Simulation summary

PBEsol gives IrRh2Pt12 (I4/m) a cell volume per atom of 14.7 A^3/atom. r2SCAN+D3(BJ) predicts that VNbO5 (P4/nmm) (-0.75% uniaxial strain along [100]) has a directional harmonic mean hole mass ⟨1/m_h*⟩⁻¹ of 2.286 m_e, a strain energy E_s of 0.330 meV per atom and a uniaxial stress σ (positive in tension) of -1.038 GPa. r2SCAN predicts that rhombohedral Al2Ga5P3Sb4 (R3m, rhombohedral) ((0001) in-plane biaxial strain of +1%) has a calculated band gap E_g of 0.00 eV. As measured, La3Ni2O6 (I4/mmm) has a volume of 13.83 Å³/atom (298 K, diffraction). PET-MAD-S 1.6 (machine-learned potential) gives La3Ni2O6 (I4/mmm) a cell volume per atom of 13.6 A^3/atom. evGW0@r2SCAN gives tetragonal Cs2GeCl3Br (I4mm, tetragonal) (cell parameters taken from Cs2SnCl3Br) a calculated minimum direct band gap of 3.598 eV. PBEsol gives tetragonal Pt11Ti5 (P4mm, tetragonal) (cell parameters taken from Ti5Al11) a D(E) averaged from about 0.4 eV below to about 0.4 eV above E_F of 0.660 states/eV per atom. PBEsol+SOC gives rhombohedral CoPb2TeO6 (R-3, rhombohedral) (+3.6% [0001] uniaxial strain) a net magnetic moment μ of 0.30 μB/atom. SevenNet-l3i5 (machine-learned potential) gives orthorhombic PdTl2F3Br (Amm2, orthorhombic) a cell volume per atom of 24.0 A^3/atom. r2SCAN gives monoclinic Ti4N5 (C2/m, monoclinic) a cell volume per atom of 10.3 A^3/atom. r2SCAN+rVV10 predicts that Al3Ga4N4P3 (Imm2) (+1.5% uniaxial strain along [010]) has a cell volume per atom of 14.6 A^3/atom. AM05 predicts that MnB4 (Pnnm) (+2.25% uniaxial strain along [100]) has a D(E) averaged from about 0.2 eV below to about 0.2 eV above E_F of 0.228 states/eV per atom, a spin polarisation of the electronic states near the Fermi level of -3.34 % and a maximum site-projected spin moment of 0.530 μ_B. r2SCAN predicts that orthorhombic Zn2Pb2SrBaN4 (Amm2, orthorhombic) has a m_e* of 0.25 m_e. TPSS predicts that rhombohedral NaGeP (R3m, rhombohedral) has a directional harmonic mean hole mass ⟨1/m_h*⟩⁻¹ of 0.437 m_e. r2SCAN gives Ga8N2AsP3Sb2 (C2) a length of lattice vector a of 7.693 Å, a b of 10.56 Å, a c lattice constant of 7.697 Å, a density of 5.296 g/cc, a ⟨d_NN⟩ of 2.175 Å and an angle β between the conventional lattice vectors a and c of 90.01 degrees. HSE06 predicts that tetragonal NaCoBa2N (P4/mmm, tetragonal) has a bulk modulus B of 45 GPa. PBEsol gives tetragonal Mg2PdY3 (P4/mmm, tetragonal) a D(E) averaged from about 0.2 eV below to about 0.2 eV above E_F of 0.833 states/eV per atom. LDA predicts that Sr2Ag2PSb (P-6m2) (at 0.5 GPa) has a calculated band gap E_g of 0.00 eV. r2SCAN gives orthorhombic Ga3InP2Sb2 (Cmm2, orthorhombic) a density of 5.077 g/cc, a ⟨d_NN⟩ of 2.497 Å, a length of lattice vector a of 8.311 Å, a b of 8.365 Å, a c lattice constant of 5.923 Å and an average of the 4 shortest interatomic distances from the Ga site of 2.530 Å. BEEF-vdW gives monoclinic ordered Ti2Te2.5S0.5 (C2/m, monoclinic) (cell parameters taken from Zr4Te5S) a D(E) averaged from about 0.2 eV below to about 0.2 eV above E_F of 0.621 states/eV per atom. HSE06+D3(BJ) predicts that rhombohedral ZrSHCl (R3m, rhombohedral) has a calculated band gap E_g of 3.04 eV. optB88-vdW predicts that hexagonal Ni6PdFe (P-6m2, hexagonal) has a net magnetic moment μ of 0.83 μB/atom. PBEsol predicts that orthorhombic AuCs2P (Cmcm, orthorhombic) has a formation energy of -0.47 eV per atom. When Zn2SiO4 (willemite, R-3) at ambient pressure is measured, the band gap is 5.4 eV. r2SCANh predicts that Zn2SiO4 (I-42d) (at 2.5 GPa) has a calculated band gap E_g of 4.38 eV. PBEsol gives monoclinic Mo4Bi3YN12 (C2, monoclinic) a cell volume per atom of 15.4 A^3/atom. PBEsol predicts that orthorhombic AlPd5 (Pmmn, orthorhombic) has a D(E) averaged from about 0.4 eV below to about 0.4 eV above E_F of 0.867 states/eV per atom, an isotropic shear modulus μ (Hill approximation) of 51.14 GPa, a VRH-averaged elastic modulus E of 141.2 GPa, a polycrystalline Poisson's ratio ν (Hill average) of 0.380, a polycrystalline P-wave velocity of 4.955 km s⁻¹ and a speed of sound (shear waves, polycrystal) of 2.177 km s⁻¹. r2SCAN gives rhombohedral Ga2Al5As4Bi3 (R3m, rhombohedral) an isotropic shear modulus μ (Hill approximation) of 33.59 GPa, a VRH-averaged elastic modulus E of 84.41 GPa, an elastic stiffness constant C11 of 107.6 GPa, an elastic stiffness constant C12 of 35.75 GPa, an elastic stiffness constant C13 of 28.28 GPa and an elastic stiffness constant C33 of 120.7 GPa. optPBE-vdW predicts that monoclinic AlNiCl6 (C2/m, monoclinic) ((100) in-plane biaxial strain of +4.5%) has a D(E) averaged from about 0.4 eV below to about 0.4 eV above E_F of 0.334 states/eV per atom, a spin polarisation of the electronic states near the Fermi level of 79.49 % and a maximum site-projected spin moment of 0.688 μ_B. rev-vdW-DF2 gives gamma-indium monoselenide a cell volume per atom of 29.9 A^3/atom. M06-2X predicts that PbCdSTe (R3m) (at 1 GPa) has a calculated band gap E_g of 3.12 eV. PBEsol gives Sc3Pd2Al4 (P-6) (on the lattice of Sc3Pd2In4) a bulk modulus B of 56 GPa. GAM predicts that La2TiZnTa2O2 (P-4m2) has a D(E) averaged from about 0.2 eV below to about 0.2 eV above E_F of 1.221 states/eV per atom. r2SCAN predicts that orthorhombic AlInBP3 (Imm2, orthorhombic) has a formation energy of -0.23 eV per atom.